Formula  Symmetry  System  measured  Theory  Remark  Result
Sn3GeSi2N8  Pm  -1.5% uniaxial strain along [010]  -  HSE06@PBE  -  theoretical smallest direct gap 2.285 eV
Fe7Ge4  No. 187  biaxially strained by +1% in the (11-20) plane  -  DFT-PBE  -  strain normal to the (11-20) plane -0.804 %
sodium bismuth titanate  No. 99  pressurized to 4 GPa  Bi0.5Na0.5TiO3 (rhombohedral perovskite, R3c) at ambient pressure: band gap 3.3 eV  DFT (LDA)  -  theoretical smallest direct gap 2.313 eV
PbSn3S8  Cmmm  -  -  DFT-PBEsol  -  volume 24.0 Å³/atom
PbSrTi2O6  No. 99  using the BaSrTi2O6 cell parameters  -  DFT-PBE  -  theoretical smallest direct gap 2.381 eV
ZrSeTe  -  2D form  -  PBE+SOC  -  density of states within about 0.2 eV of the Fermi level 0.271 states/eV per atom
ε-zirconium dihydride  No. 139  pressurized to 4 GPa  -  DFT-PBEsol  -  resistivity times mean free path, ρλ (along c) 18.54 10⁻¹⁶ Ω m²
ilmenite CoSnO3  R-3  on the lattice of MnSnO3  -  DFT-PBE  -  net moment 0.00 μB/atom
Mo2Se3Te  No. 156  biaxially strained by +1.2% in the (0001) plane  Mo2Se3Te (alloy, P63/mmc): optical gap 1.42 eV (1 layer, photoluminescence peak)  DFT-PBE  -  theoretical smallest direct gap 0.957 eV
ScCd3C  No. 221  using the ScAg3C cell parameters  -  PET-OMat-S (machine-learned potential)  -  shear modulus (Hill average) 34.10 GPa; Young's modulus (Hill average) 94.86 GPa; elastic constant C11 209.8 GPa; elastic constant C12 112.2 GPa; elastic constant C44 26.73 GPa
SrTi2SnO6  No. 123  pressurized to 3 GPa  -  DFT-PBEsol  -  theoretical band gap 1.46 eV
InGaAl2O6  No. 8  uniaxial [100] strain of -0.5%  -  DFT-PBE  -  energy relative to the unstrained cell 0.107 meV/atom; uniaxial stress, positive in tension -0.436 GPa
mawbyite (H2PbFe2As2O10)  -  -  -  DFT-PBE  -  spin polarisation near the Fermi level -18.51 %; largest spin moment on one atom 3.859 μB
In5BN6  Cm  -  -  SevenNet-l3i5 (machine-learned potential)  -  energy of formation 0.04 eV/atom
1T-palladium ditelluride  -  -  formation enthalpy -75.75 kJ/mol (298.15 K, solution calorimetry)  DFT (LDA)  doubtful: it includes the strain energy of another functional's geometry  energy of formation -0.32 eV/atom
Mg2CdCaS4  No. 8  -  -  PET-MAD-S 1.6 (machine-learned potential)  -  energy of formation -1.56 eV/atom
InB2AlN4  No. 115  -  -  PET-OMat-S (machine-learned potential)  -  elastic constant C44 146.4 GPa; Poisson's ratio (Hill average) 0.250; longitudinal speed of sound in a polycrystal 9.018 km/s; transverse speed of sound in a polycrystal 5.207 km/s; elastic Debye temperature 822.1 K
ScAlIn2O6  No. 146  uniaxial [0001] strain of -3%  -  PET-OMAD-S (machine-learned potential)  -  volume 11.1 Å³/atom
MnFe3Pt2Pd2  Pmmm  -1.2% uniaxial strain along [100]  -  DFT-PBEsol  -  longest distance from Mn to its first shell of neighbours 2.703 Å
cubic perovskite rubidium zinc fluoride  -  -  RbZnF3 (P63/mmc): volume 14.50 Å³/atom (diffraction)  DFT-r2SCAN  -  volume 13.9 Å³/atom
TaMoS4  No. 187  pressurized to 0.5 GPa  -  PBE+D3(BJ)  -  volume 17.9 Å³/atom
SbPbS2  No. 194  -  -  DFT-PBEsol  doubtful  density of states within about 0.2 eV of the Fermi level 0.330 states/eV per atom
Co2Ni2SiGe3  Pm  -2% uniaxial strain along [010]  -  DFT (LDA)  -  volume 12.1 Å³/atom
rhombohedral antimony selenide  -  -  Sb2Se3 (orthorhombic, Pnma): band gap 1.2 eV (0 K, approximate)  r2SCAN+D3(BJ)  -  theoretical band gap 0.00 eV